Computed values

- chalcopyrite lithium gallium telluride, at 2 gigapascals: PET-OMAD-S (machine-learned potential) B_0 38 GPa
- KF (Fm-3m): DFT (PBEsol) B_0 34 GPa [experimental value: bulk modulus = 30.7 GPa (298 K, compressibility)]
- zinc-blende cadmium selenide (F-43m): DFT (PBEsol) B_0 51 GPa [experimental value: CdSe (P63mc): bulk modulus = 53 GPa]
- ZnO (F-43m), +1% uniaxial strain along [001]: DFT (PBEsol) B_0 146 GPa [experimental value: ZnO (wurtzite, P63mc): bulk modulus = 142.6 GPa (x-ray diffraction under pressure)]
- cubic magnesium silicide (Mg2Si) (Fm-3m), -1.6% (001) biaxial strain: DFT (PBEsol) B_0 63 GPa [experimental value: unstrained Mg2Si (Fm-3m): bulk modulus = 55 GPa (Voigt average from measured stiffnesses)]
- trigonal AlIn2Sb3 (P3m1): PET-OMAD-S (machine-learned potential) B_0 46 GPa
- 4H-silver (P6_3/mmc): DFT (PBEsol) B_0 119 GPa [experimental value: Ag (phase not stated): bulk modulus = 103.6 GPa (293 K, cubic, from single-crystal elastic constants)]
- rhombohedral WVTaC2 (R3m): DFT (PBEsol) B_0 303 GPa
- cubic Rb4IF3 (Pm-3m): DFT-LDA B_0 21 GPa
- tetragonal CaBa2N2 (I4/mmm): PET-OMat-S (machine-learned potential) B_0 39 GPa
- CsCl-type RuZr: DFT (PBEsol) B_0 199 GPa
- tetragonal copper indium telluride (CuInTe2) (I-42d), at 6 gigapascals: DFT (PBEsol) B_0 79 GPa [experimental value: CuInTe2 (chalcopyrite, I-42d) at ambient pressure: bulk modulus = 36 GPa]
- YZr3B8 (P6/mmm): PET-OMAD-S (machine-learned potential) B_0 211 GPa
- tetragonal In3P2N (I-4m2): PET-OMAD-S (machine-learned potential) B_0 82 GPa
- antifluorite sodium oxide: DFT (PBE) B_0 46 GPa [experimental value: bulk modulus = 55.6 GPa (synchrotron powder X-ray diffraction in a diamond anvil cell)]
- elpasolite Cs2NaYBr6 (Fm-3m): DFT (PBEsol) B_0 18 GPa
- tetragonal HgMg2SeTe2 (I-4m2): DFT (PBEsol) B_0 41 GPa
- Heusler SnAg2Li: DFT (PBEsol) B_0 75 GPa
- wurtzite indium nitride (P6_3mc), at 1.5 gigapascals: PET-OMAD-S (machine-learned potential) B_0 137 GPa [experimental value: InN (wurtzite, P63mc) at ambient pressure: bulk modulus = 139 GPa (from measured elastic constants)]
- tetragonal Al2GaSbAs2 (I-4m2): PET-OMAD-S (machine-learned potential) B_0 59 GPa
- trigonal AlGaP2 (P3m1), -2% (0001) biaxial strain: DFT (PBEsol) B_0 97 GPa
- orthorhombic NbTaCN (Pmm2): MACE-MPA-0 (machine-learned potential) B_0 316 GPa
- A15 Mo3Ge: DFT (PBEsol) B_0 258 GPa
- orthorhombic SnGeO4 (Cmmm): DFT (PBEsol) B_0 211 GPa